Within r²SCAN+D3(BJ)-ATM, Cs$_4$H$_4$Se$_3$S (space group Cm) is found to have a hole effective mass m$_h$* harmonically averaged over directions of 1.172 m_0.

CrBa$_2$SbO$_6$ (space group Fm-3m) (-0.75% biaxial strain in the (111) plane) was studied in DFT (r2SCAN), where its magnetic moment equals 0.30 μ_B/atom.

Within AM05, Pd2AgSn2 (space group P-3m1) is found to have an enthalpy of formation of -0.40 eV per atom.

Within DFT (PBEsol), YPt2Cu (space group I4/mmm) is found to have a K$_0$ of 160 GPa.

Ta$_3$NaLi$_2$O$_9$ (space group P-3m1) was studied in DD-r²SCANH, where its computed smallest direct gap equals 4.678 eV.

Within DFT (PBEsol), half-Heusler PtScSb (-1% biaxial strain in the (110) plane) (remark: without LO-TO splitting) is found to have a top zone-centre optical mode of 238 1/cm.

MgRbH$_2$F (space group P4/mmm) was studied in vdW-DF2, where its mean atomic volume equals 14.2 Å^3/atom.

Within DFT (PBEsol), SnCuLu (space group P6$_3$mc) is found to have a phonon-induced electrical resistivity parallel to the basal plane at 300 K of 12.88 uOhm cm, an e-ph resistivity at 300 K (I ∥ c) of 38.95 uOhm cm, an electron-phonon coupling parameter of 0.084 and a 300 K electron mean free path of 29.77 nm.

TaNiO$_4$ (space group I-4m2) was studied in HISS (remark: doubtful: a missing or small moment may come from starting with too little spin, or none), where its DOS within ~0.4 eV of E$_F$ equals 0.128 states/eV per atom.

monoclinic NiP2 (space group C2/c) (-1.5% biaxial strain in the (010) plane) was studied in PET-OMat-S (machine-learned potential) (remark: without LO-TO splitting), where its top zone-centre optical mode equals 466 1/cm.

Within DFT (r2SCAN), Hg$_6$S$_2$TeSe$_3$ (space group P1) is found to have a maximum phonon frequency at Γ (simulation cell) of 252.5 1/cm and a Hg$_3$SSe$_2$–Hg$_3$STe$_2$ mixing energy (Cc endmembers as reference) of 3.486 meV/atom.

Within DFT (PBEsol), RbIBr$_2$ (space group R-3m) (on the lattice of CsIBr2) (remark: without LO-TO splitting) is found to have a top zone-centre optical mode of 169 1/cm.

Within rVV10, Sc$_5$N$_4$ (space group R-3m) is found to have a mean atomic volume of 13.2 Å^3/atom.

Within PET-MAD-S 1.6 (machine-learned potential), AuPdRhZr (space group Pmmm) is found to have a Voigt–Reuss–Hill shear modulus of 73.81 GPa, a VRH Young's modulus of 193.1 GPa, a Poisson's ratio from the Hill-averaged bulk and shear moduli of 0.308, a speed of sound (longitudinal, polycrystalline) of 4.589 km s⁻¹, a transverse acoustic velocity v$_T$ in polycrystalline form of 2.416 km s⁻¹ and a Θ$_D$ (elastic) of 317.0 K.

Within PET-OMat-S (machine-learned potential), Mo$_4$HfSc (space group F-43m) is found to have an enthalpy of formation of -0.08 eV per atom.

Experimentally, Cu2ZnSnSe4 (I-4) has a highest zone-centre phonon of 236 cm⁻¹ (powder, Raman). Within DFT (r2SCAN), kesterite Cu2ZnSnSe4 (space group I-4) (remark: without LO-TO splitting) is found to have a top zone-centre optical mode of 225 1/cm.

Within DFT (PBEsol), Au2SnGeTe4 (space group Fmm2) (on the lattice of Ag2SnGeTe4) is found to have a DOS within ~0.2 eV of E$_F$ of 0.200 states/eV per atom.

Ta3Ti2CN4 (space group P3m1) was studied in SCAN, where its DOS within ~0.2 eV of E$_F$ equals 0.317 states/eV per atom, its near-E$_F$ spin polarization equals 2.24 % and its maximum site-projected spin moment equals 0.675 Bohr magnetons.

Within PBEsol on HSE06 bands with spin–orbit coupling, Ga$_3$InN$_4$ (space group P-4m2) is found to have an isotropic average of the electron mobility at T = 300 K of 1847 cm²/(V s), an electron mobility perpendicular to the c axis at 300 K of 1815 cm²/(V s), an electron mobility (∥ c, 300 K) of 1912 cm²/(V s), a μ$_e$ along the stress axis at 300 K of 1815 cm²/(V s), a μ$_n$ (⊥ stress, avg., 300 K) of 1864 cm²/(V s) and an isotropically averaged hole mobility (T = 300 K) of 71.57 cm²/(V s).

Within OFR2, CrHf$_4$ (space group I4/m) (at 6 GPa) is found to have a DOS within ~0.2 eV of E$_F$ of 1.214 states/eV per atom.

PdCaF$_6$ (space group Fm-3m) was studied in DFT (PBEsol), where its static ε$_r$ equals 4.7.

YLaSeS (space group R3m) was studied in MS2, where its enthalpy of formation equals -2.15 eV per atom.

Within PBEsol+DMFT, CoPtNi$_2$ (space group P4/mmm) is found to have a maximum dynamically screened moment of a d shell in the paramagnetic state of 1.479 Bohr magnetons, a largest instantaneous d-shell magnetic moment of 1.849 Bohr magnetons and a mass enhancement m*/m of 2.952.

Ge$_2$SSe$_2$Te (space group P3m1) (on the lattice of Pt2SSe2Te) was studied in r²SCAN+rVV10, where its DOS within ~0.2 eV of E$_F$ equals 0.384 states/eV per atom.

GeSi$_7$ (space group P3m1) was studied in PBEsol on HSE06 bands with spin–orbit coupling (remark: doubtful), where its isotropically averaged hole mobility (T = 300 K) equals 2191 cm²/(V s), its hole mobility within the (001) plane at 300 K equals 2702 cm²/(V s), its mean μ$_p$ within the strained plane at T = 300 K equals 1936 cm²/(V s) and its hole mobility μ$_h$ normal to the plane of strain at 300 K equals 2702 cm²/(V s).

BiSbO$_4$ (space group I4$_1$/a) was studied in hybrid DFT (HSE06), where its ρ$_{calc}$ equals 8.053 g cm⁻³, its mean distance to the closest neighbouring atom equals 1.977 Å, its a-axis length equals 5.324 Å, its c-axis lattice parameter equals 11.48 Å and its mean distance d$_{avg}$ of the 4 nearest atoms from the Sb site equals 1.891 Å.

VTaN (space group P31m) was studied in MACE-MPA-0 (machine-learned potential), where its lowest zone-center optical phonon frequency (negative if imaginary) equals 96.96 1/cm.

Within DFT (LDA), Y$_2$TeS (space group R3m) is found to have a lowest zone-center optical phonon frequency (negative if imaginary) of 132.2 1/cm.

Within DFT (r2SCAN), MoZrTiSi$_6$ (space group P2) is found to have a DOS within ~0.2 eV of E$_F$ of 0.251 states/eV per atom.

Within DFT (LDA), ZnBaO$_2$ (space group Cmcm) (-1.5% biaxial strain in the (001) plane) is found to have a strain energy of 5.661 meV/atom and a mean in-plane stress σ$_∥$ (positive = tensile) of -4.043 GPa.

Within DFT (PBEsol), InZnSc$_2$ (space group P4/mmm) (+2.25% shear strain between [100] and [001]) (remark: without LO-TO splitting) is found to have a top zone-centre optical mode of 227 1/cm.

MnMo$_2$Re (space group F-43m) was studied in MACE-MPA-0 (machine-learned potential) (remark: not the ground state; without LO-TO splitting), where its top zone-centre optical mode equals 202 1/cm.